Calculated properties

[GGA-PBE] ordered NiGe0.25Si0.75 (#4), (001)-plane biaxial strain: -3%: volume = 12.5 Å³/atom
[PET-OMat-S (machine-learned potential)] Pt3NiAl4 (#146), +1.5% strain applied along the [11-20] axis: volume = 14.4 Å³/atom
[GGA-PBEsol] ordered Sn0.5Si0.5C (#156), (0001)-plane biaxial strain: -1.5%: volume = 12.7 Å³/atom
[SevenNet-l3i5 (machine-learned potential)] Zr4Ni3P8 (#115): volume = 15.3 Å³/atom
[GGA-PBEsol] IrNiGe (#194): volume = 12.7 Å³/atom
[PET-MAD-S 1.6 (machine-learned potential)] SnZr2N4 (#74): volume = 13.4 Å³/atom
[MACE-MPA-0 (machine-learned potential)] CuGaCl4 (#65): volume = 23.3 Å³/atom [measured: CuGaCl4 (P-42c): volume 24.90 Å³/atom (288 K, diffraction)]
[GGA-PBEsol] W2Nb3 (Fmmm), +2% biaxial strain in the (001) plane: volume = 16.9 Å³/atom
[rev-vdW-DF2] BaMg2Bi2 (#164): volume = 35.7 Å³/atom [measured: volume 33.63 Å³/atom (diffraction)]
[GGA-PBEsol] Hf4CN3 (#166), +2% strain applied along the [0001] axis: volume = 11.7 Å³/atom
[MACE-MPA-0 (machine-learned potential)] ordered Ge0.25Si0.75O2 (#149), P312 ordering, 50% unlike pairs: volume = 16.8 Å³/atom
[LDA+U] SnWO5 (I4mm): volume = 18.4 Å³/atom
[GGA-PBEsol] Hf2TiNbN4 (#47), (100)-plane biaxial strain: -2%: volume = 10.4 Å³/atom
[Stillinger-Weber (force field)] ordered CdSe0.2Te0.8 (#44): volume = 32.6 Å³/atom
[r²SCAN+rVV10] InGaNAs (P3m1): volume = 18.9 Å³/atom
[rev-vdW-DF2] WMo3Se2Te6 (P3m1), -3% uniaxial strain along [1-100]: volume = 23.7 Å³/atom
[GGA-PBE] ordered In0.25Sc0.5Al0.25N (#119): volume = 11.2 Å³/atom
[SevenNet-l3i5 (machine-learned potential)] MnZnOS (P3m1), -1.5% uniaxial strain along [0001]: volume = 16.9 Å³/atom
[PET-OMAD-S+D3(BJ) (machine-learned potential)] demicheleite-(I) (BiSI) (#62), -1.5% strain applied along the [100] axis: volume = 27.0 Å³/atom [measured: unstrained BiSI (Pnma): volume 29.62 Å³/atom (diffraction)]
[GGA-PBEsol] MgCo6Ge6 (#191): volume = 12.7 Å³/atom [measured: volume 13.27 Å³/atom (diffraction)]
[GGA-PBEsol] ordered PbS0.5Te0.5 (#12), +3% strain applied along the [001] axis: volume = 29.7 Å³/atom
[optB88-vdW] CdHgAsCl (#156): volume = 31.5 Å³/atom
[rVV10] VSnAs2Cl2 (#10), P = 2 GPa: volume = 21.9 Å³/atom
[rigid-ion Morse (force field)] t-ZrO2, (001)-plane biaxial strain: -1.5% (remark: doubtful): volume = 10.7 Å³/atom [measured: unstrained ZrO2 (P42/nmc): volume 11.16 Å³/atom (diffraction)]